HfN2V (P4/mmm, #123) by PET-OMat-S (machine-learned potential) (remark: not the ground state; without LO-TO splitting) → highest zone-center phonon frequency 535 cm⁻¹
MoNbO5 (Amm2, #38) by PBEsol → lattice constant a 3.795 Å, lattice constant b 3.833 Å, lattice constant c 12.86 Å, density 4.772 g/cm³, mean distance to the nearest neighbour 1.896 Å, shortest distance from Nb to its first shell of neighbours 1.819 Å
AsFeSY (P4/nmm, #129), using the FeBiAsS cell parameters by PBE → density of states within about 0.2 eV of the Fermi level 0.531 states/eV per atom, spin polarisation near the Fermi level -51.38 %, largest spin moment on one atom 2.013 μB
GaAlNAs (R3m), +0.75% biaxial strain in the (0001) plane by r2SCAN → density of states within about 0.2 eV of the Fermi level 0.111 states/eV per atom, energy relative to the unstrained cell 1.098 meV/atom, mean in-plane stress, positive in tension 1.427 GPa
Cu3Au-type MnPt3, AFM, alternating (110) planes by optB88-vdW → volume 15.2 Å³ per atom [measured: MnPt3 (Pm-3m): volume = 14.80 Å³/atom (diffraction)]
HfNi5 (F-43m) by PBE (remark: doubtful: the k-mesh, or the interpolation on it, may be too coarse) → density of states within about 0.2 eV of the Fermi level 1.085 states/eV per atom
CSi3 (P3m1, #156), +2.4% axial strain in the [0001] direction by PBE → volume 15.2 Å³ per atom
ordered Sn0.375Si0.625 (P-43m, #215) by PBE → lowest optical phonon at the zone centre (negative if imaginary) 69.12 cm⁻¹
ZnSe (P4/nmm), -1.5% biaxial strain in the (001) plane by PBE+D3(BJ) → energy relative to the unstrained cell 2.535 meV/atom, mean in-plane stress, positive in tension -1.208 GPa
Ca2FeNiO6 (P4/mmm, #123) by PET-OMat-S (machine-learned potential) → bulk modulus 120 GPa
BrCs (P63/mmc, #194) by PBEsol → volume 57.7 Å³ per atom
ordered NiGe0.5Si0.5 (Pmn21, #31), -0.75% axial strain in the [001] direction by vdW-DF-cx → calculated band gap 0.00 eV
ordered In0.5Al0.5P (R3m, #160), (0001) in-plane biaxial strain of -1% by vdW-DF-cx → calculated band gap 1.07 eV [measured: In0.5Al0.5P (zincblende random alloy, F-43m): smallest direct gap = 2.6 eV (film, low-temperature optical absorption)]
PbSZr (P4/nmm, #129), (001) in-plane biaxial strain of -1.5% by PBE → volume 22.2 Å³ per atom
CaO4Zn3 (Amm2, #38) by PBE → density 4.377 g/cm³, mean distance to the nearest neighbour 2.011 Å, lattice constant a 3.408 Å, lattice constant b 7.996 Å, lattice constant c 8.360 Å, mean distance from the Ca site to its 4 nearest neighbours 2.209 Å
AlBi3Ga4P2 (R3m, #160) by PET-OMat-S (machine-learned potential) → shear modulus (Hill average) 23.75 GPa, Young's modulus (Hill average) 60.42 GPa, elastic constant C11 76.11 GPa, elastic constant C12 29.81 GPa, elastic constant C13 23.82 GPa, elastic constant C33 90.53 GPa
Ge4SSe2Te (Pm), -0.5% biaxial strain in the (001) plane by rev-vdW-DF2 → lattice constant a 4.428 Å, lattice constant b 3.900 Å, lattice constant c 11.09 Å, density 5.272 g/cm³, mean distance to the nearest neighbour 2.559 Å, shortest distance from Ge to its first shell of neighbours 2.412 Å
ScInN2 (P4/mmm), +0.5% uniaxial strain along [110] by LAK → volume 12.4 Å³ per atom
CdZn3S4 (P3m1) by PBE → calculated band gap 1.65 eV [measured: Cd0.25Zn0.75S (alloy, P63mc): band gap = 3.2 eV (film, optical absorption)]
Fe3Mn2Ni5 (P2/m, #10), (001) in-plane biaxial strain of +3% by PBE → volume 12.1 Å³ per atom
ordered ZnS0.5Se0.5 (P3m1, #156), ε = +2% along [11-20], all other strain components zero by PBE → mean distance to the nearest neighbour 2.402 Å, shortest distance from Zn to its first shell of neighbours 2.370 Å, longest distance from Zn to its first shell of neighbours 2.499 Å
MoO3, sheet, +2% biaxial strain in its plane by LDA → ionization potential 8.89 eV
Bi2GeSb2Te7 (P-3m1, #164), (0001) in-plane biaxial strain of +0.5% by rev-vdW-DF2 → strain normal to the (0001) plane -0.581 %
GeZrO4 (P-4m2) by GW (G0W0@LDA) → calculated band gap 2.00 eV